Calculated properties

Ba$_{7}$Co$_{2}$O$_{10}$ (Cmce) by r2SCAN meta-GGA => computed band gap 0.9 eV
CsAuS (Cmcm) by HSE06 with spin-orbit coupling => computed band gap 2.6 eV
stannite Cu$_{2}$ZnSiTe$_{4}$ (I$\bar{4}$2m) by r2SCAN meta-GGA => computed band gap 0.5 eV [experiment: band gap = 1.47 eV (tetragonal)]
LiCoCl3 (R3c) by r2SCAN meta-GGA => computed band gap 1.6 eV
Cs$_{3}$Li$_{2}$F$_{5}$ (I2$_{1}$3) by HSE06 hybrid DFT => computed band gap 7.7 eV
CdMn$_{2}$OSe$_{2}$ (I$\bar{4}$m2) by r²SCAN+rVV10 => computed band gap 0.9 eV
LiIn$_{2}$SbO$_{6}$ (P2$_{1}$) by r2SCAN meta-GGA => computed band gap 2.0 eV
Ca5IrZn4 (P-1) by r2SCAN meta-GGA => computed band gap 0.0 eV
K$_{2}$LiScSb$_{2}$ (C222) by HSE06 hybrid DFT => computed band gap 1.6 eV
K2Se3 (Pnma) by DD-r²SCANH with spin-orbit coupling => computed band gap 2.4 eV
AgHgAsS3 (Cc) by HSE06 hybrid DFT => computed band gap 2.1 eV [experiment: band gap = 1.9 eV (powder)]
Na5LaP8O24 (P422) by DD-r²SCANH with spin-orbit coupling => computed band gap 9.5 eV
SbPO$_{4}$ (P2$_{1}$/m) by r²SCAN+rVV10 => computed band gap 4.6 eV
Y$_{2}$Cu$_{9}$Al$_{8}$ (R$\bar{3}$m) by r2SCAN meta-GGA => computed band gap 0.0 eV
V$_{3}$Sn$_{2}$Se$_{2}$ (R$\bar{3}$m), NM calculation by r2SCAN meta-GGA => computed band gap 0.0 eV
Na$_{2}$CoTeO$_{6}$ (R3) by r²SCAN+U => computed band gap 2.0 eV
RbPd2S2 (P-6m2) by HSEsol => computed band gap 1.6 eV
GaPN$_{2}$ (I$\bar{4}$2d) by r2SCAN meta-GGA => computed band gap 1.1 eV
Rb$_{2}$HgTe (Fm$\bar{3}$m) by HSE06 hybrid DFT => computed band gap 2.6 eV
LiSnN (P3m1) by HSE06 hybrid DFT => computed band gap 1.2 eV
layered antiperovskite Li$_{7}$O$_{2}$Br$_{3}$ (I4/mmm) by DFT (PBE) => computed band gap 4.3 eV
TmPdZn (P$\bar{6}$2m) by DFT (PBE) (remark: 4f levels left out) => computed band gap 0.0 eV
Y$_{2}$PdSi$_{3}$ (P6/mmm) by DFT (PBE) => computed band gap 0.0 eV
Ta3GeC (Cmcm) by DFT (PBE) => computed band gap 0.0 eV